Formula; Symmetry; System; Method; Bulk modulus [GPa]; experiment
rocksalt germanium monoselenide; Fm-3m, #225; at 2 GPa; LDA; 77; GeSe (Pnma) at ambient pressure: bulk modulus 37.9 GPa
cubic Ta7Co; Im-3m, #229; -; PET-OMat-S (machine-learned potential); 190; -
monoclinic CsH3Zn2S2O10; C2/m, #12; -; SevenNet-0 (machine-learned potential); 25; -
PbSiCl6; Fm-3m; -; PET-MAD-S 1.6 (machine-learned potential); 32; -